Simulation summary

With PET-OMat-S (machine-learned potential), we obtain for NiCo₂Mn (I4̄m2, tetragonal) a mean atomic volume of 10.4 Å³/atom.

Calculations on In₂Sc₂YN₅ (Immm, orthorhombic) with HSE (remark: doubtful: it includes the strain energy of another functional's geometry) yield a total energy with respect to the Imm2-ordered phase of 11.92 meV/atom.

With r²SCAN, we obtain for MgPb3S4 (C2/m) a computed direct band gap of 1.653 eV.

With r²SCAN, we obtain for BiBa₄Te₂Br (I4/mmm, tetragonal) (remark: doubtful) an average electron effective mass of 0.38 m_e.

Calculations on SrHfO3 (Cmcm) (-2% uniaxial strain along [100]) with r²SCAN yield a directional harmonic mean hole mass ⟨1/m_h*⟩⁻¹ of 2.379 m_e, a ΔE vs. the undeformed cell of 2.107 meV/atom and a longitudinal stress in uniaxial tension (+) or compression (−) of -1.657 GPa.

Calculations on Sn₇Nb₁₀ (P3̄1m, trigonal) (at the lattice parameters of Nb₁₀Pb₇) with PET-OMat-S (machine-learned potential) yield an elastic constant C44 of 43.87 GPa, a ν (Hill average) of 0.294, an aggregate compressional wave velocity V_P of 3.979 km s⁻¹, a shear sound speed (polycrystalline) of 2.151 km s⁻¹ and a Debye temperature Θ_D from the average sound velocity of 256.1 K.

With PBEsol+D3(BJ), we obtain for CaTeO₄ (I4₁/a, tetragonal) (remark: doubtful) a directional harmonic mean hole mass ⟨1/m_h*⟩⁻¹ of 1.925 m_e.

With PET-OMAD-S (machine-learned potential), we obtain for GaAuSc (Imm2, orthorhombic) an arithmetic mean of the Voigt and Reuss shear moduli of 54.44 GPa, a Young's modulus (Voigt–Reuss–Hill average) of 139.5 GPa, a relative energy E_rel (reference: P6̄m2 structure) of -3.84 meV/atom, a ν (Hill average) of 0.281, an aggregate compressional wave velocity V_P of 4.300 km s⁻¹ and a shear sound speed (polycrystalline) of 2.373 km s⁻¹.

With DFT-LDA, we obtain for LiN3 (R-3m) (+1.12% shear strain between [0001] and [1-100]) a ΔE vs. the undeformed cell of -0.115 meV/atom and a shear stress of -0.321 GPa.

Calculations on NbSn₂TiSe₈ (P3m1, trigonal) (-3% biaxial strain parallel to (0001), zero out-of-plane strain) with r2SCAN+D3(BJ) yield a density of electronic states g(E) within roughly 0.4 eV on either side of the Fermi level of 0.260 states/eV per atom, a ΔE vs. the undeformed cell of 22.02 meV/atom and an average of the two in-plane principal stresses (tension taken as positive) of -5.195 GPa.

With GGA-PBEsol, we obtain for Cd2HgZnSe4 (Pm) a mean atomic volume of 26.9 Å³/atom.

With GGA-PBEsol, we obtain for GaAl₂CuRu₂ (I4/mmm, tetragonal) a density of 8.173 g/cm³, a mean nearest-neighbor separation of 2.541 Å, an a of 4.304 Å and an average distance from the Ru site to its 14 nearest neighbors of 2.749 Å.

Calculations on C₂₂H₁₄N₂O₂S (C2/c, monoclinic) with r2SCAN+D3(BJ) yield a shortest O nearest-neighbour distance of 1.434 Å and a longest O bond length in the first coordination shell of 1.434 Å.

Calculations on Al₄Ga₂As₅P (P3m1, trigonal) with LC-ωPBE yield a computed band-gap energy of 6.44 eV.

Calculations on TaCu2Al (P63/mmc) with GGA-PBEsol yield a density of electronic states g(E) within roughly 0.2 eV on either side of the Fermi level of 0.271 states/eV per atom.

With DFT-LDA, we obtain for LaOs2In2B (P4/mmm) a density of electronic states g(E) within roughly 0.2 eV on either side of the Fermi level of 0.354 states/eV per atom.

With GGA-PBEsol, we obtain for InCsSe₂ (C2/c, monoclinic) a mean atomic volume of 36.6 Å³/atom.

With PBEsol+D3, we obtain for beta-Sn (I41/amd) (+2.4% uniaxial strain along [001]) a density of electronic states g(E) within roughly 0.2 eV on either side of the Fermi level of 0.487 states/eV per atom and an average v_F of 12.17 10⁵ m/s.

Calculations on InNiSc₂O₆ (R3, rhombohedral) with GGA-PBEsol yield a density of electronic states g(E) within roughly 0.2 eV on either side of the Fermi level of 0.355 states/eV per atom, a degree of spin polarisation around E_F of 99.96 % and a largest on-site spin moment of 0.733 μ_B.

With PET-OMat-S (machine-learned potential), we obtain for Ga₂BeTe₄ (I4̄, tetragonal) (+2% (001) biaxial strain) a mean atomic volume of 30.1 Å³/atom.

Calculations on Pd₇Pt (Cmmm, orthorhombic) with GGA-PBEsol yield a mean atomic volume of 14.6 Å³/atom.

Calculations on Al6P4SbAs (C222) with B3LYP yield a computed band-gap energy of 2.42 eV.

With HSE, we obtain for Al₆NiIrRu₄ (P4mm, tetragonal) (remark: doubtful: it includes the strain energy of another functional's geometry) an enthalpy of formation of -0.92 eV per atom.

With r²SCAN, we obtain for TiV3C3 (R3m) (-1.5% biaxial strain in the (0001) plane) a mean atomic volume of 10.0 Å³/atom.

Calculations on BiRhBaO₆ (P3̄1c, trigonal) with PBEsol+DMFT yield a largest long-lived d-shell local moment in the paramagnetic state of 1.272 μ_B and a maximum short-time (τ = 0) d-shell moment of 1.834 μ_B.

Calculations on C2H6Cd (P21/c) (+4.5% shear strain between [010] and [100]) with sX-LDA yield a computed band-gap energy of 4.03 eV.

With GGA-PBEsol, we obtain for SnBa₄Ge₃O₁₂ (P1, triclinic) (-2% (001) biaxial strain) a mean atomic volume of 16.7 Å³/atom.

Calculations on cubic Laves phase Ni₂Sc (P = 5 GPa) with GGA-PBEsol yield a mean atomic volume of 12.8 Å³/atom. In experiments on Ni2Sc (Fd-3m) at ambient pressure, the volume is 13.84 Å³/atom (diffraction).

With HSE, we obtain for Mg₂SiS₄ (P3̄m1, trigonal) (+2% [112̄0] uniaxial strain) a mean atomic volume of 20.1 Å³/atom.

With GGA-PBEsol, we obtain for Li₂Rb₂SeTe (P4mm, tetragonal) (remark: doubtful: two programs disagree under PBEsol) a directional harmonic mean hole mass ⟨1/m_h*⟩⁻¹ of 0.798 m_e.

Calculations on V₂SnS₂Se₄ (C2/m, monoclinic) with r²SCAN (remark: doubtful: it includes the strain energy of another functional's geometry) yield an enthalpy of formation of -0.57 eV per atom.

With r²SCAN, we obtain for CsCl-type AgLa (Pm-3m) a mean atomic volume of 27.8 Å³/atom. As measured, AgLa (Pm-3m) has a volume of 26.58 Å³/atom (diffraction).